Benchmark for (NH3OH)2C4O4N10·H2O (P21)

Volume. Calculations give 9.03 Å³/atom with r2SCAN+rVV10. Measurements give 9.49 Å³/atom (173 K, diffraction).